According to GGA-PBEsol, magnesium gallium selenide in I-4 has a cell volume per atom of 24.9 A^3/atom. At the PET-OMAD-S (machine-learned potential) level, AuPd in Pmmn shows a cell volume per atom of 15.7 A^3/atom. At the r²SCAN level, Co5In3 in Im-3m shows a cell volume per atom of 14.1 A^3/atom. At the r²SCAN level, FrK4Br5 in Immm (ε_[010] = +1.2%, uniaxial) shows a cell volume per atom of 40.0 A^3/atom. At the HSE level, SrAuCuSi2 in I-4m2 shows a cell volume per atom of 18.7 A^3/atom. At the GGA-PBEsol level, ZrV2Nb3 in Imm2 shows a cell volume per atom of 16.8 A^3/atom. According to r2SCAN+rVV10+SOC, chalcopyrite copper gallium telluride has a cell volume per atom of 26.9 A^3/atom. According to r²SCAN, Ba2CN2BrI in Cm (at 1.5 GPa) has a cell volume per atom of 27.4 A^3/atom. According to r2SCAN+rVV10, PNO2F6 in C2/m (at a pressure of 1 GPa) has a cell volume per atom of 10.9 A^3/atom. According to r2SCAN+D3(BJ), ordered PdSe0.5S1.5 in P-3m1 has a cell volume per atom of 18.0 A^3/atom. According to r²SCAN, La4SnGe3 in Cm (-2% biaxial strain in the (010) plane) has a cell volume per atom of 27.7 A^3/atom. According to LDA, germanium monotelluride in Pnma has a cell volume per atom of 25.5 A^3/atom. In the lab, GeTe (Fm-3m) shows a volume of 27.16 Å³/atom (diffraction). According to HSE, HgInAlTe4 in I-4 has a cell volume per atom of 34.8 A^3/atom. At the HSE level, Ag2SiS3 in Cmc21 shows a cell volume per atom of 21.7 A^3/atom. According to SevenNet-0 (machine-learned potential), BaMgIn3 in I-4m2 has a cell volume per atom of 30.6 A^3/atom. At the GFN1-xTB (tight binding) level, B2NP in P-4m2 shows a cell volume per atom of 8.8 A^3/atom.